DFT results

Ti5Ru4Cu4 in I4/mmm by DFT (r2SCAN) -> volume per atom 13.7 Å3/atom
bismuth oxysulphide in Pnnm, orthorhombic by r²SCAN+D4 -> total magnetic moment per atom 0.00 Bohr magnetons per atom
Br1 Cd1 Cl1 in P3m1, trigonal by rev-vdW-DF2 -> total magnetic moment per atom 0.00 Bohr magnetons per atom
F2 H2 K2 Yb1 in I4/mmm, tetragonal by r²SCAN+rVV10 -> ω_max(Γ) without LO-TO splitting 1115 1/cm, wavenumber of the most intense infrared absorption band 264 1/cm, ratio of strongest-line to total infrared intensity (I_max/I_tot) 55 %, IR intensity of the strongest mode 2941 km/mol per formula unit, total IR intensity per unit volume 39.51 km/mol per Å³
Na3PS4 in Pmn21 by r²SCAN+rVV10 -> static dielectric constant κ 5.4
barium fluorohydride in P4/nmm, tetragonal, compare: mixture by PBEsol against the same mixture -> ΔE vs. competing-phase mixture (PBEsol) 59 meV per atom
Cu4 O5 S1 in I-4, tetragonal by r²SCAN+D4 -> ΔH_f -0.80 eV/atom
Cd1 Cl3 In1 in Pnma, orthorhombic by HSE06+D3 -> computed E_g 3.44 eV
MoO3·H2O in Cmc2_1, orthorhombic by PET-MAD, harmonic (on a structure that the potential relaxed and DFT didn't) -> lowest zone-center optical phonon frequency (MLIP, imaginary shown as negative) -205 1/cm, maximum phonon frequency at Γ from a machine-learned interatomic potential (no NAC) 3642 1/cm, minimum phonon frequency over cell-doubling q-points with a machine-learned interatomic potential (negative values denote imaginary frequencies) -217 1/cm, wavenumber of the largest imaginary mode from a machine-learned force field (written as negative, 0 if absent) -217 1/cm, highest phonon wavenumber calculated with a machine-learning force field 3652 1/cm
BaLaAgCl6 in P-6, temperature: 300 by Boltzmann equation in PET-OMat, on a structure that the potential relaxed and DFT didn't -> mean lattice thermal conductivity κ_L at 300 K (BTE, machine learning potential) 0.72 W/m·K, MLIP-BTE lattice thermal conductivity κ_L in the best-conducting direction at 300 K 0.91 W/m·K, lattice thermal conductivity along the least conductive direction at 300 K (BTE, machine-learned potential) 0.63 W/m·K, lattice thermal conductivity anisotropy ratio κ_max/κ_min at 300 K (BTE, machine-learned potential) 1.45, mean phonon thermal conductivity κ_ph at 300 K for isotopically pure material (Boltzmann transport, machine-learned force field) 0.72 W/m·K, average fractional linewidth Γ/ω at T = 300 K from the phonon BTE with an ML potential 7.0 %
monoclinic lithium hexachloroindate by hybrid DFT (HSE06) -> computed E_g^dir 5.21 eV
GeSi2O6 in C2 by r²SCAN, of the electrons alone, at long wavelengths -> refractive index 1.593, birefringence magnitude 0.012
cadmium diarsenide in I4_122, tetragonal by r²SCAN+rVV10, averaged at 300 K -> average effective mass of holes 0.44 m_e; vs observed: hole mass = 0.346 m_e (in the basal plane, cyclotron resonance)
ordered PbZr0.5Ti0.5O3 in P4mm, tetragonal by hybrid DFT (HSE06) -> computed E_g^dir 3.97 eV, ρ 7.81 g/cm3, decomposition energy ΔE_d (compound minus competing phases) 28 meV per atom
SrNi2As2 in I4/mmm by DFT (PBEsol) -> ρ 6.88 g/cm3, N(E_F) 0.51 per eV per atom
H3 Ir1 Mg2 in I-42m, tetragonal by DFT (PBEsol) -> computed E_g 0.00 eV